{"compound": "Ge3Si5", "space_group": "Cmm2", "system": "+1.6% uniaxial strain along [010], other dimensions held", "method": "GFN1-xTB (tight binding)", "remark": "without LO-TO splitting", "highest optical phonon frequency at Γ [1/cm]": 427}
{"compound": "NaInS2", "space_group": "R-3m", "system": "+3% biaxial strain in the (0001) plane", "method": "DFT (PBEsol)", "mean atomic volume [Å3/atom]": 21.5, "measured": "unstrained NaInS2 (R-3m): volume 20.76 Å³/atom (diffraction)"}
{"compound": "Hf3SSe5", "space_group": "R3, No. 146", "method": "SCAN", "hole effective mass (harmonic mean over directions) [mₑ]": 0.341}
{"compound": "vacancy-ordered double perovskite Cs2PtI6", "method": "DFT (r2SCAN)", "a [Å]": 11.57, "ρ [g/cm3]": 5.245, "mean nearest-neighbour distance [Å]": 3.010, "min. Cs–1NN distance [Å]": 4.094, "maximum first-shell bond length around cesium [Å]": 4.094, "measured": "a = 11.158 Å (diffraction)"}
{"compound": "B1 TiC", "method": "rVV10", "C44 [GPa]": 164.4, "Poisson's ratio νH in the Hill approximation": 0.214, "vL (polycrystal) [km/s]": 9.986, "shear sound speed (polycrystalline) [km/s]": 6.024, "elastic Debye temperature θD [K]": 909.9, "measured": "C44 175 GPa (NaCl structure), Poisson's ratio 0.19 (bulk value), longitudinal speed of sound 10.03 km/s (298 K), transverse speed of sound 6.1 km/s (ceramic, 96% dense, pulse-echo ultrasonic), Debye temperature 923 K"}
{"compound": "Na4BN2Cl", "space_group": "P4/mmm, No. 123", "system": "on the lattice of Cu4BN2Cl", "method": "DFT (PBEsol)", "mean nearest-neighbour distance [Å]": 1.836, "average of the 2 shortest interatomic distances from the Na site [Å]": 2.010}
{"compound": "IrCo4Ni2", "space_group": "Cm", "system": "+5.4% shear strain between [100] and [010]", "method": "DFT (LDA)", "magnetic moment per atom [μ_B/atom]": 0.95}
{"compound": "rock-salt InN", "space_group": "Fm-3m, No. 225", "method": "rVV10", "remark": "doubtful", "density of states within about 0.2 eV of the Fermi energy [states/eV per atom]": 0.030}
{"compound": "KBi2", "space_group": "Fd-3m, No. 227", "method": "DFT (PBEsol)", "remark": "doubtful: the k-mesh, or the interpolation on it, may be too coarse", "density of states within about 0.2 eV of the Fermi energy [states/eV per atom]": 0.628}
{"compound": "HfO2", "space_group": "Pbcn, No. 60", "method": "DFT (PBEsol)", "ε(0)": 21.7, "measured": "HfO2 (phase not stated): static permittivity 21 (approximate value)"}
{"compound": "HfZrSnO6", "space_group": "P3m1, No. 156", "method": "DFT (PBE)", "effective mass of electrons [mₑ]": 0.69}
{"compound": "ordered GeS0.375Se0.625", "space_group": "C2/m, No. 12", "method": "TPSS", "remark": "doubtful: it includes the strain energy of another functional's geometry", "formation energy per atom [eV atom⁻¹]": -0.25}
{"compound": "2H-CuGaO2", "space_group": "P63/mmc", "system": "+2% biaxial strain in the (0001) plane", "method": "PBEsol+D4", "minimum optical phonon frequency ω_min at the Γ point (imaginary modes negative) [1/cm]": 49.57, "average ε∞": 5.965, "static refractive index n(0) averaged over directions": 2.442}
{"compound": "CrVTe4", "space_group": "P2/m, No. 10", "method": "rev-vdW-DF2", "a [Å]": 6.199, "cell length b [Å]": 3.720, "unit-cell edge length c [Å]": 6.566, "ρ [g/cm3]": 6.726, "mean nearest-neighbour distance [Å]": 2.691, "conventional unit cell angle β [degrees]": 90.35}
{"compound": "ordered Si0.5Ge0.5", "space_group": "P21/m, No. 11", "system": "+2.4% biaxial strain in the (001) plane", "method": "DFT (r2SCAN)", "effective mass of electrons [mₑ]": 0.15}
{"compound": "Zr2N2ClBr", "system": "sheet", "method": "RPBE", "remark": "doubtful", "EA [eV]": 4.88}
{"compound": "GaBP2", "space_group": "R3m, No. 160", "system": "+1.6% biaxial strain in the (0001) plane", "method": "HSE06@PBE", "theoretical band-gap energy [eV]": 1.39}
{"compound": "In4Te2SeS", "space_group": "P3m1, No. 156", "system": "+1.5% biaxial strain in the (0001) plane, other dimensions held", "method": "HSE06@PBE", "theoretical band-gap energy [eV]": 0.41}
{"compound": "RbAuSe", "space_group": "Cmcm", "system": "+1.6% biaxial strain in the (100) plane", "method": "DFT (r2SCAN)", "effective mass of electrons [mₑ]": 0.40}
{"compound": "WRe3O12", "space_group": "Pmm2, No. 25", "method": "DFT (LDA)", "remark": "doubtful", "density of states within about 0.4 eV of the Fermi energy [states/eV per atom]": 0.327}
{"compound": "3R-WS2", "space_group": "R3m", "method": "DFT (PBEsol)", "remark": "doubtful: it includes the strain energy of another functional's geometry", "energy difference ΔE with respect to the trigonal prismatic 2H phase [meV/atom]": 1.69}
{"compound": "BaH2", "space_group": "P63/mmc, No. 194", "method": "MACE-MPA-0+D3(BJ) (machine-learned potential)", "formation energy per atom [eV atom⁻¹]": -0.62, "measured": "BaH2 (distorted PbCl2 type, Pnma): formation enthalpy -40.9 kcal/mol"}
{"compound": "AuCu3-type LaSn3", "method": "DFT (LDA)", "remark": "doubtful", "density of states within about 0.2 eV of the Fermi energy [states/eV per atom]": 0.635, "average band velocity magnitude at EF [10⁵ m/s]": 5.764}
{"compound": "CdMnO2", "space_group": "R-3m, No. 166", "method": "DFT (PBE)", "mean atomic volume [Å3/atom]": 12.4}